Computed values

copper metasilicate (space group No. 51), uniaxially strained by +1.5% along [010]
functional: r²SCAN+D3(BJ)
remark: not the ground state
average volume per atom: 11 Å^3/atom
measured: unstrained CuSiO3 (R-3): volume 15.50 Å³/atom (diffraction)

Ga₂AlB₂N₅ (space group No. 160)
functional: r²SCAN+rVV10+SOC
calculated band gap Eg: 3.3 eV

HfCr2 (space group Fd-3m)
functional: HISS
remark: without LO-TO splitting
highest optical phonon frequency at Γ: 320 cm-1

B₂NP (space group No. 156), under biaxial strain of +3% in the (101̄0) plane, other dimensions fixed
functional: HSE06 hybrid DFT
calculated minimum direct energy gap: 1.458 eV
E_strain: 29.07 meV per atom
average in-plane stress (σxx + σyy)/2 (tensile > 0): 16.99 GPa

B₅N₄P (space group No. 82), +2.4% strain along [001], no Poisson relaxation
functional: DFT (PBEsol)
E_strain: 7.408 meV per atom
uniaxial stress (tension positive): 14.54 GPa

AlSbO4 (space group P2/c)
functional: r2SCAN meta-GGA
remark: without LO-TO splitting
highest optical phonon frequency at Γ: 807 cm-1

HfZrS₃Te (space group No. 8), biaxially strained by -0.75% in the (100) plane
functional: rVV10
remark: without LO-TO splitting
highest optical phonon frequency at Γ: 300 cm-1

Cu2HgSnSe2Te2 (space group Fmm2)
functional: HSE06 hybrid DFT
formation energy: -0.3 eV per atom

SrPd₂SiSb (space group No. 107)
functional: SevenNet-0 (machine-learned potential)
C44: 11.33 GPa
Poisson's ratio (Voigt–Reuss–Hill average): 0.408
speed of sound (longitudinal, polycrystalline): 3.848 km/s
polycrystalline shear wave velocity: 1.516 km/s
elastic Debye temperature θD: 184.1 K

Hf₂CuIr (space group No. 225)
functional: DFT (PBEsol)
remark: doubtful
average vF: 4.071 10⁵ m/s

MgSn₄Se₅ (space group No. 166)
functional: PET-OMat-S (machine-learned potential)
lowest zone-centre optic mode frequency (negative when imaginary): 27.55 cm-1

NaGaGeO₄ (space group No. 82)
functional: HSE06 hybrid DFT
calculated band gap Eg: 5.2 eV